First-principles data

Rh-Au-Sn compound RhAuSn2 (space group P-3m1, no. 164)
functional: GGA-PBEsol
elastic modulus C33: 241.6 GPa
elastic modulus C44: 53.65 GPa
direction-averaged Drude plasma frequency: 6.781 eV
Drude plasma frequency for light polarized in the basal plane: 7.510 eV
free-carrier plasma energy in the c direction: 5.015 eV
product of resistivity and electron mean free path, averaged over directions: 10.15 10⁻¹⁶ Ω m²

Y-Cu-Zn compound YCu4Zn2 (space group I4/mmm, no. 139), (001) plane strained biaxially by +2.25%
functional: HSE
computed band gap E_g: 0.00 eV

m-lanthanum orthoniobate, +1.6% uniaxial strain parallel to [001]
functional: r²SCAN
remark: without LO-TO splitting
maximum zone-center phonon frequency (no LO-TO splitting): 806 1/cm
measured: LaNbO4 (C2/c): highest zone-centre phonon 803 cm⁻¹ (at room temperature, by Raman spectroscopy, on a polycrystal)

GaAlSb2 (gallium aluminum antimonide) (space group R3m, no. 160), (0001) plane strained biaxially by +2.4%
functional: MS0
strain energy E_s: 12.46 meV per atom
average in-plane stress (σ_xx + σ_yy)/2 (tensile > 0): 2.596 GPa

Ca3Ti2O7 (calcium titanium oxide) (space group I4/mmm, no. 139)
functional: r²SCAN+D3(BJ)-ATM
formation energy from the elements: -3.41 eV per atom
measured: Ca3Ti2O7 (Cmc21): formation enthalpy -3950.5 kJ/mol (298 K)

Zr-Mo-Pt compound ZrMoPt4 (space group Pmmm, no. 47)
functional: r²SCAN
lowest q = 0 optical phonon frequency ν_opt (minus sign if imaginary): 71.06 1/cm

SrInN (space group P4/nmm)
functional: r²SCAN
lowest q = 0 optical phonon frequency ν_opt (minus sign if imaginary): 84.75 1/cm

brownmillerite Sr2In2O5 (space group Ima2, no. 46), -1% uniaxial strain parallel to [001]
functional: GGA-PBEsol
remark: doubtful
average ε_∞: 4.313
orientationally averaged refractive index in the long-wavelength limit: 2.077

Sc-Cu-Zn compound ScCuZn2 (space group Fm-3m, no. 225)
functional: r²SCAN
formation energy from the elements: -0.28 eV per atom

Ag5Si (space group P-62m)
functional: GGA-PBEsol
D_calc: 9.670 g/cm3
average nearest-neighbor distance: 2.808 Å
cell length a: 4.934 Å
unit-cell parameter c: 4.621 Å
mean distance between the silver site and the 12 closest atoms: 2.845 Å

GaAl2SbAs2 (space group Imm2, no. 44)
functional: PET-OMAD-S (machine-learned potential)
V/N: 24.7 Å^3/atom

Y-Hg-Al-In compound Y6Hg2AlIn3 (space group I4mm, no. 107)
functional: r²SCAN
lowest q = 0 optical phonon frequency ν_opt (minus sign if imaginary): 45.02 1/cm

TiAuAl (space group F-43m)
functional: r²SCAN
formation energy from the elements: -0.53 eV per atom

TaNbAs4 (tantalum niobium arsenide) (space group Cm, no. 8), +1.5% uniaxial strain parallel to [001]
functional: GGA-PBEsol
remark: without LO-TO splitting
maximum zone-center phonon frequency (no LO-TO splitting): 283 1/cm

CdHgTe2 (space group Pmn21), at 1 GPa
functional: PET-OMat-S (machine-learned potential)
lowest q = 0 optical phonon frequency ν_opt (minus sign if imaginary): 19.96 1/cm

GaAl4N2As3 (space group R3m, no. 160)
functional: r²SCAN
V/N: 17.5 Å^3/atom

TaCoSi (tantalum cobalt silicide) (space group F-43m, no. 216)
functional: r²SCAN
D_calc: 10.18 g/cm3
average nearest-neighbor distance: 2.421 Å
cell length a: 5.592 Å
mean distance between the tantalum site and the 4 closest atoms: 2.421 Å

Nb-Al compound NbAl5 (space group Amm2, no. 38)
functional: r²SCAN
V/N: 16.1 Å^3/atom

MgLu2SiO6 (space group I4/m)
functional: r²SCAN
lowest q = 0 optical phonon frequency ν_opt (minus sign if imaginary): -205.8 1/cm
average ε_∞: 4.003
orientationally averaged refractive index in the long-wavelength limit: 2.001
optical birefringence (extraordinary minus ordinary): 0.098

Ti-In compound Ti3In (space group I4/mmm, no. 139), +2% uniaxial strain parallel to [001]
functional: r²SCAN
remark: without LO-TO splitting
maximum zone-center phonon frequency (no LO-TO splitting): 273 1/cm

La2GaTe (lanthanum gallium telluride) (space group Cmcm, no. 63)
functional: r²SCAN
D_calc: 6.244 g/cm3
average nearest-neighbor distance: 3.121 Å
cell length a: 4.658 Å
b-axis lattice constant: 24.48 Å
unit-cell parameter c: 4.431 Å
mean distance between the gallium site and the 9 closest atoms: 3.190 Å

RbKPdBr4 (space group Pmmm)
functional: GGA-PBEsol
lowest q = 0 optical phonon frequency ν_opt (minus sign if imaginary): 49.80 1/cm

In3Ga5P2As6 (space group R3m, no. 160)
functional: r²SCAN
V/N: 24.2 Å^3/atom

AlGe (aluminum germanide) (space group Cm, no. 8)
functional: optB86b-vdW
D(E) averaged from about 0.2 eV below to about 0.2 eV above E_F: 0.225 states/eV per atom
mean Fermi velocity ⟨v_F⟩: 9.771 10⁵ m/s

Ca4LaB3O10 (space group Cm, no. 8)
functional: r²SCAN
shortest Ca nearest-neighbour distance: 2.300 Å
maximum distance from Ca to its first-shell neighbors: 2.747 Å

ε-indium(II) selenide, -2% uniaxial strain parallel to [0001]
functional: HSE06+D3
V/N: 29.6 Å^3/atom

SrRh2Sn2 (space group I4/mmm), on the lattice of SrAg2Sn2
functional: WC
computed band gap E_g: 0.00 eV

Sn2SSeTe2 (space group P3m1, no. 156), (0001) plane strained biaxially by -1%
functional: HSE06+D3(BJ)
computed band gap E_g: 0.00 eV

CuAlCl4 (cuprous aluminum chloride) (space group I-4, no. 82)
functional: HSE
computed minimum direct energy gap: 4.690 eV
measured: CuAlCl4 (P-42c): optical gap 4.3 eV (powder, diffuse reflectance edge)

GaAl3N4 (space group C2/m)
functional: GGA-PBEsol
remark: without LO-TO splitting
maximum zone-center phonon frequency (no LO-TO splitting): 717 1/cm

Pb3S2Se (space group Cmcm)
functional: GGA-PBEsol
D_calc: 6.558 g/cm3
average nearest-neighbor distance: 2.816 Å
unit-cell parameter c: 6.011 Å
mean distance between the lead site and the 4 closest atoms: 2.917 Å

Fe-Ru-Ga compound FeRu3Ga12 (space group Amm2, no. 38), (001) plane strained biaxially by +2.4%
functional: PET-MAD-S 1.6 (machine-learned potential)
lowest q = 0 optical phonon frequency ν_opt (minus sign if imaginary): 56.99 1/cm